The (010) facet of ordered PbS$_{0.25}$Se$_{0.75}$ (C2/m) (thickness t = 10.7 Å) was studied in DFT (r2SCAN), where its theoretical direct band gap equals 0.616 eV.

Within DFT (r2SCAN), $\mathrm{Cd_{Mg}}^{0}$ in MgCdZn$_2$O$_4$ (P2/m) (32-site supercell) is found to have a mean radial shift ⟨Δr⟩ of the defect's first neighbours (negative if inward) of 0.134 Å and a maximum atomic displacement in the host lattice of 0.151 Å.

Within MS-B86bl, Au$_8$Sn (I4/mmm) is found to have an average volume per atom of 18 A^3/atom.

The (11$\bar{2}$0) facet of dititanium carbide (P$\bar{3}$m1) (thickness t = 9.1 Å) was studied in AM05, where its electronic DOS in a window of about ±0.2 eV centered on the Fermi energy equals 0.974 states/eV per atom.

Within SCAN, $\mathrm{Bi_{Sn}}$ in SnGe$_2$N$_4$ (I$\bar{4}$2d) (substitution level 1/4) is found to have a total magnetization of the cell of 0.926 μ_B and a maximum local spin moment of 0.146 μ_B.

$\mathrm{Mn_{Cu}}$ (site 1 of 2) in ZrCu$_6$Ga$_6$ (Immm) (16.7% Mn substitution) was studied in hybrid DFT (HSE06), where its electronic DOS in a window of about ±0.4 eV centered on the Fermi energy equals 0.240 states/eV per atom, its spin polarization ratio near the Fermi energy equals -14.82 %, its total magnetization of the cell equals 4.106 μ_B and its maximum local spin moment equals 3.987 μ_B.

Within r2SCAN+rVV10, $\mathrm{Cr_{Si}}$ (site 2 of 2) in two-layer pseudowollastonite (calcium metasilicate) (C2/c) (substitution level 1/6) (remark: doubtful: it includes the strain energy of another functional's geometry) is found to have a substitution energy of 3.6 eV.

Within DFT (r2SCAN), $\mathrm{Ga_{Zn}}^{0}$ in ZnGa$_2$GeO$_6$ (P$\bar{3}$m1) (40-site supercell) is found to have a mean radial shift ⟨Δr⟩ of the defect's first neighbours (negative if inward) of -0.088 Å and a maximum atomic displacement in the host lattice of 0.090 Å.

Within DFT (PBEsol), the (110) facet of ScTiCo$_2$ (Fm$\bar{3}$m) (thickness t = 8.5 Å) is found to have an electronic DOS in a window of about ±0.2 eV centered on the Fermi energy of 0.736 states/eV per atom and a maximum local spin moment of 0.000 μ_B.

The (11-20) surface of BaLaNi2As2 (P-3m1) (6.2 Å film) was studied in MACE-MPA-0 (machine-learned potential), where its γ$_{surf}$ equals 0.9 J/m2.

$\mathrm{Ga_{Al}}$ (next to 11 Al and 1 Ni) in NiAl$_8$ (I4/mmm) (substitution level 1/24) was studied in WC, where its electronic DOS in a window of about ±0.4 eV centered on the Fermi energy equals 0.415 states/eV per atom.

Hf$_3$NbPt$_4$Ge$_4$ (Pm) was studied in DFT (PBEsol), where its electronic DOS in a window of about ±0.4 eV centered on the Fermi energy equals 0.393 states/eV per atom and its enthalpy of mixing ΔH$_{mix}$ from the Pnma end members HfPtGe and NbPtGe equals 2.472 meV/atom.

CdZn2P2 (C2/m) was studied in SOGGA, where its average volume per atom equals 17 A^3/atom.

Within DFT (r2SCAN), $\mathrm{Pb_{In}}$ in TaNbIn (I4mm) (substitution level 1/9) is found to have a unit-cell parameter a of 3.504 Å, a cell length c of 9.435 Å, an average bond length at the dopant site (10 nearest neighbors) of 3.015 Å and a relative change in mean atomic volume of 0.373 %.

Within DFT (r2SCAN), MnNiCo6B4 (Amm2) is found to have a total magnetic moment per atom of 0.9 μB/atom.

Within PBEsol+D3(BJ), the (010) facet of cadmium telluride (Pnma) (thickness t = 9.5 Å) is found to have an E$_{vac}$ − E$_{CBM}$ of 3.4 eV. Measurements on CdTe (F-43m) find an electron affinity of 4.28 eV.